{"compound": "ZnMnTe2", "space_group": "Pmmm, orthorhombic", "system": "+1.5% biaxial strain in the (010) plane", "method": "PBEsol", "electronic density of states near the Fermi level (within about 0.4 eV) [states/eV per atom]": 0.303, "maximum spin magnetic moment on a single atom [μB]": 3.836, "energy difference ΔE with respect to the unstrained lattice [meV per atom]": 3.145, "mean in-plane normal stress in the tension-positive convention [GPa]": 1.564}
{"compound": "Li2InPb", "space_group": "Fm-3m, cubic", "method": "MACE-MPA-0 (machine-learned potential)", "lowest zone-center optical phonon frequency (negative if imaginary) [1/cm]": 66.61}
{"compound": "β-HgS", "space_group": "F-43m, cubic", "method": "PET-OMat-S (machine-learned potential)", "remark": "without LO-TO splitting", "highest optical phonon frequency at Γ [1/cm]": 154, "measured": "HgS (F-43m): highest zone-centre phonon = 177 cm⁻¹ (film, optical spectra)"}
{"compound": "Pd2Mg3", "space_group": "P-3m1, trigonal", "method": "PET-MAD-S 1.6 (machine-learned potential)", "elastic stiffness c44 [GPa]": 30.37, "ν (Hill average)": 0.319, "isotropic aggregate VP [km/s]": 4.600, "isotropic aggregate VS [km/s]": 2.374, "Debye temperature from elastic constants [K]": 298.4}
{"compound": "Ag3Cu3Sn2", "space_group": "Pm", "method": "PET-OMAD-S (machine-learned potential)", "bulk elastic modulus [GPa]": 103}
{"compound": "VTiCN", "space_group": "P4/mmm, tetragonal", "system": "-1% uniaxial strain along [001]", "method": "PBEsol", "a [Å]": 2.970, "c-axis lattice parameter [Å]": 4.101, "density ρ [g/cc]": 5.729, "average distance from each atom to its closest neighbor [Å]": 2.050, "minimum first-shell distance around C [Å]": 2.050, "distance from carbon to the furthest atom in its first coordination sphere [Å]": 2.100}
{"compound": "ordered FeS0.75Te0.25", "space_group": "P4mm, tetragonal", "method": "LDA", "net magnetic moment μ [Bohr magnetons per atom]": 0.00}
{"compound": "L11 PtPd", "space_group": "R-3m", "system": "-3% biaxial strain in the (0001) plane", "method": "PBE", "electronic density of states near the Fermi level (within about 0.2 eV) [states/eV per atom]": 1.752, "average Fermi velocity [10⁵ m/s]": 3.535, "energy difference ΔE with respect to the unstrained lattice [meV per atom]": 31.37, "mean in-plane normal stress in the tension-positive convention [GPa]": -12.48}